Simulation summary

1. Na3SbO3 (I-43m), at 9 GPa: HSE06@PBE theoretical Eg^dir 4.100 eV
2. ScBiSe2Te, 2D sheet: HSE06+D3(BJ) theoretical Eg^dir 1.237 eV
3. Hf3Se5Te, 2D sheet: GLLB-SC theoretical Eg^dir 1.984 eV
4. Sc3BiO6 (R3), +0.5% uniaxial strain along [0001]: HSE theoretical Eg^dir 4.209 eV
5. Sc3Ga2AlN6 (Cm), -0.8% biaxial strain in the (100) plane: GGA-PBE theoretical Eg^dir 2.538 eV
6. ordered Si2.25Ge0.75N4 (P1), -1% biaxial strain in the (100) plane: HSE06@PBE theoretical Eg^dir 5.551 eV
7. LiGaAsCl (I212121): rSCAN theoretical Eg^dir 1.428 eV
8. ordered Ga0.8Al0.2P (Imm2), -3.6% biaxial strain in the (001) plane: GGA-PBE theoretical Eg^dir 1.759 eV
9. MgO (magnesium oxide) (R-3m): r²SCAN theoretical Eg^dir 4.943 eV [experiment: MgO (rock salt, Fm-3m): band gap 7.83 eV]
10. GeSi6C7 (R3m), +1% uniaxial strain along [11-20], other dimensions held: HSE06+D3(BJ) theoretical Eg^dir 4.084 eV
11. LiI (lithium iodide) (P63/mmc): HSE06@PBE theoretical Eg^dir 5.196 eV [experiment: LiI (NaCl structure, Fm-3m): band gap 6.1 eV]
12. SrAl2HfO6 (P4/mmm), at 15 GPa: PW91 theoretical Eg^dir 2.839 eV